Simulation summary

Within DFT (r2SCAN), In$_5$Ga$_6$Sn (C2/m, no. 12) is found to have an interband ε$_2$ at 0.5 eV of 120, an interband ε$_2$ at 0.75 eV of 68, an interband ε$_2$ at 1 eV of 54, an interband ε$_2$ at 1.25 eV of 52, an interband ε$_2$ at 1.5 eV of 38 and an interband ε$_2$ at 2 eV of 20.
Within DFT (r2SCAN), Tb2OSeF2 (P63/m) is found to have an electron effective mass m* of 2.20 m_e.
Within DFT (r2SCAN), yttrium nickel borocarbide (I4/mmm, no. 139) is found to have an unscreened free-carrier plasma energy ħω_p of 4.70 eV, a lowest principal unscreened plasma frequency of 4.34 eV, a lowest plasmon frequency of 15.92 eV, a total solar absorptance of an opaque surface of 45 %, a VLT (10 nm film) of 25 % and a width of the hyperbolic region of 0.00 eV. Measurements on it find a plasma energy of 4.25 eV (reflectance and EELS).
Within DFT (r2SCAN), MgRhPdZn (F-43m) is found to have an average Bader charge of Mg of 1.60 e, an average Bader charge of Rh of -1.00 e, an average Bader charge of Pd of -0.91 e and an average Bader charge of Zn of 0.32 e.